Computed values

Calculations on MgSiN2 [#160] with HSE03 yield a calculated band-gap energy of 2.69 eV. In experiments on MgSiN2 (wurtzite-type superstructure, orthorhombic, Pna21), the band gap is 5.6 eV (powder, X-ray absorption and emission spectroscopy).
Calculations on manganese sulfide (MnS) [#166] with DFT-r2SCAN yield a calculated band-gap energy of 1.43 eV.
Calculations on tetragonal spinel Mn3O4 (-1% biaxial strain in the (100) plane) with DFT-PBEsol (remark: not the ground state) yield a calculated band-gap energy of 0.00 eV.
With DFT-r2SCAN, we obtain for Sn2Si2Ge3C [#8] (+3% biaxial strain in the (100) plane) a calculated band-gap energy of 0.00 eV.
Calculations on Ni7AuIn4 [P2/m] (+1.5% shear strain between [100] and [010]) with DFT-r2SCAN yield a calculated band-gap energy of 0.00 eV.
With HSE06@PBE, we obtain for ordered Ge1.5Si1.5N4 [#6] a calculated band-gap energy of 4.60 eV.
With GW (G0W0@PBE), we obtain for C [#227] (+3.6% biaxial strain in the (001) plane) a calculated band-gap energy of 4.21 eV. Experiment gives unstrained C (diamond, Fd-3m) a band gap of 5.4 eV (0 K).
With DFT-r2SCAN, we obtain for Ba3SnTi2O9 [P4/mmm] (at 8 GPa) a calculated band-gap energy of 2.22 eV.
Calculations on ordered Sn0.5Si0.5O2 [#31] (+0.75% biaxial strain in the (100) plane) with DFT (LDA) yield a calculated band-gap energy of 1.76 eV.
Calculations on kyanite (Al2SiO5) [P-1] (at 3 GPa) with mBJ yield a calculated band-gap energy of 7.79 eV. Measurements on Al2SiO5 (kyanite, P-1) at ambient pressure find a band gap of 9.4 eV (300 K, normal-incidence specular reflectance).
Calculations on BVO4 [#65] with GW (G0W0@PBE) yield a calculated band-gap energy of 0.86 eV.
Calculations on copper sulfide (CuS2) [#58] (+1.5% uniaxial strain along [100]) with revPBE yield a calculated band-gap energy of 0.00 eV. Experiment gives unstrained CuS2 (pyrite, Pa-3) a band gap of 0 eV (a metal, no gap).
Calculations on ordered AlP0.5As0.5 [#160] (-2.4% biaxial strain in the (0001) plane) with GW (G0W0@PBE) yield a calculated band-gap energy of 1.84 eV.
Calculations on magnesium cadmium zinc oxide (MgCdZnO3) [#8] (+2% uniaxial strain along [001]) with HSE06@PBE yield a calculated band-gap energy of 2.39 eV.
Calculations on Pb2GeSiO8 [P3] with mBJ yield a calculated band-gap energy of 3.03 eV.
Calculations on strontium zirconium lead oxide (Sr2ZrPbO6) [#38] (on the lattice of Sr2ZrTiO6) with PBEsol+U yield a calculated band-gap energy of 1.58 eV.
With PBE+D3(BJ), we obtain for zinc tin arsenide (ZnSnAs2) [#115] a calculated band-gap energy of 0.00 eV. In the lab, ZnSnAs2 (I-42d) shows a band gap of 0.73 eV.
With DFT-PBE, we obtain for KLaZr2O6 [Pmm2] (at 2 GPa) a calculated band-gap energy of 3.30 eV.
With DFT-PBE, we obtain for zirconium chromium antimonide (Zr10CrSb5) [#97] (+2% uniaxial strain along [110]) a calculated band-gap energy of 0.00 eV.
Calculations on barium hafnium oxide (BaHf3O6) [#155] (on the lattice of BaTi3O6) with DFT-PBEsol yield a calculated band-gap energy of 0.00 eV.
With B3LYP, we obtain for ordered Sc0.75In0.25N [#221] a calculated band-gap energy of 1.96 eV.
Calculations on Mg2Bi2Te5 [P-3m1] with DFT-HSE06 (remark: doubtful: the step to a band edge, which was taken from another method's bands, may not hold here) yield a calculated band-gap energy of 0.00 eV.
With HSEsol, we obtain for Pb3S2Te [#139] a calculated band-gap energy of 0.33 eV.
With DFT-HSE06, we obtain for Mn2HfTiO6 [R3] a calculated band-gap energy of 2.62 eV.